Q: What does DFT-PBE give for TaB (I4$_{1}$/amd)?
A: The shear modulus G is 200.8 GPa and the Young's modulus is 489 GPa.

Task: estimate the DFT-r2SCAN result for Co$_{4}$RbO$_{8}$ (P6$_{3}$/mmc).
Answer: heat of formation -1.30 eV/atom

Q: What does r2SCAN+rVV10 give for NiS$_{4}$ (P$\bar{1}$)?
A: The average volume per atom is 19.6 A^3/atom.

Task: estimate the r2SCAN+U result for Ca2CdWO6 (P-31c).
Answer: density ρ 5.57 g/cm3 and energy above the convex hull of competing phases 81 meV/atom

Task: estimate the DFT-r2SCAN result for RhRb$_{3}$O$_{4}$ (I4/mmm) (remark: the magnetic order is undecided).
Answer: highest magnetic moment on any atom 0.76 Bohr magnetons, J$_{s}$ 0.00 T and energy gain of the FM state over the most stable alternative spin configuration -1 meV per magnetic atom

Task: estimate the vdW-DF3-opt2 result for BiSrO$_{2}$Br (P2$_{1}$/m).
Answer: total magnetic moment per atom 0.00 μ_B/atom

Experiment gives InSe (R3m) a formation enthalpy of -118 kJ/mol, or -0.6114 eV/atom (powder, 298 K, standard enthalpy from Barin's thermochemical tables).
Q: What does vdW-DF3-opt2 give for InSe (Iba2)?
A: The heat of formation is -0.41 eV/atom.

Q: What does DFT-r2SCAN give for Mo$_{2}$CrTlO$_{8}$ (P$\bar{3}$)?
A: The density ρ is 4.82 g/cm3, the energy above the convex hull of competing phases is 5 meV/atom and the E$_{coh}$ is 5.36 eV/atom.

Q: What does DFT-r2SCAN give for ordered Rb$_{0.5}$Na$_{0.5}$N$_{3}$ (C2/c)?
A: The total magnetic moment per atom is 0.00 μ_B/atom.

Measurements on AlCl3 (C2/m) find a volume of 22.09 Å³/atom (diffraction).
Task: estimate the r2SCAN+D4 result for AlCl3 (P21/c, #14).
Answer: average volume per atom 27.4 A^3/atom

Task: estimate the r2SCAN+rVV10 result for CrCsF$_{4}$ (P$\bar{6}$2m).
Answer: density ρ 4.32 g/cm3, energy above the convex hull of competing phases -27 meV/atom and E$_{coh}$ 4.54 eV/atom

Task: estimate the DFT-r2SCAN result for ThCr2Si2-type Ir$_{2}$LaSi$_{2}$.
Answer: heat of formation -1.12 eV/atom

Q: What does DFT-r2SCAN give for Fe$_{4}$YSi$_{2}$ (Pnnm)?
A: The average volume per atom is 14.2 A^3/atom.

Task: estimate the PBEsol+DMFT at 600 K with a fixed double counting, paramagnetic result for Sn$_{2}$Co$_{6}$Mn$_{3}$As (I4/mmm) (double counting: fixed, kelvin: 600).
Answer: DMFT-calculated electronic gap of the paramagnet 0.0 eV, maximum persistent local magnetic moment along one axis in the paramagnetic state (DMFT) 3.5 Bohr magnetons and max. local √⟨m_z²⟩ (DMFT) 3.69 Bohr magnetons

Task: estimate the r2SCAN+D4 result for SiH$_{2}$Se (Cm).
Answer: total magnetic moment per atom 0.00 μ_B/atom

Task: estimate the r2SCAN+rVV10 result for CuCs$_{2}$B$_{2}$O$_{5}$ (Cc).
Answer: average volume per atom 15.5 A^3/atom